First-principles data

[r2SCAN] MnZnS2 (Cm), +2% biaxial strain in the (010) plane: largest spin moment on one atom = 4.150 μB
[PBE] platinum palladium nickel silicide (PtPdNi₂Si₄) (#6): volume = 13.8 Å³ per atom
[PBEsol] In2Ga3AsN4 (P1), +1.6% uniaxial strain along [001] (remark: doubtful: the gap is so narrow that the bands may be inverted): hole mass (harmonic mean over directions) = 0.117 m_e
[EAM (force field)] PtNiCu2 (R-3m): lowest optical phonon at the zone centre (negative if imaginary) = 57.72 cm⁻¹
[r2SCAN] potassium manganese antimonide (KMnSb) (#129): magnetic moment = 0.00 μB per atom
[PBE] copper antimonide (Cu₂Sb) (#129), +1.5% biaxial strain in the (001) plane: volume = 16.9 Å³ per atom; vs experimental value: unstrained Cu2Sb (P4/nmm): volume 16.28 Å³/atom (diffraction)
[PW91] SnHf3C2Ge2 (P3m1): density of states within about 0.2 eV of the Fermi level = 0.450 states/eV per atom
[HSE06] hexagonal LaBr3 (P63/m), +2.4% biaxial strain in the (0001) plane: calculated band gap = 4.44 eV; vs experimental value: unstrained LaBr3 (P63/m): band gap 5.3 eV
[LDA] Zr₂InC MAX phase (remark: doubtful: it includes the strain energy of another functional's geometry): formation energy = -0.79 eV per atom
[SevenNet-l3i5 (machine-learned potential)] ordered Mo₀.₅W₀.₅O₂ (#7) (remark: doubtful: it relaxed to a cell whose proportions differ from the given one's by over 8%): volume = 11.7 Å³ per atom
[HSE06@PBE] YNbO4 (I-4m2): calculated band gap = 3.83 eV; vs experimental value: YNbO4 (C2/c): band gap 4.1 eV (powder, absorption edge and luminescence excitation)
[WC] intermetallic PtCu₄ (#166), +0.5% biaxial strain in the (0001) plane: calculated band gap = 0.00 eV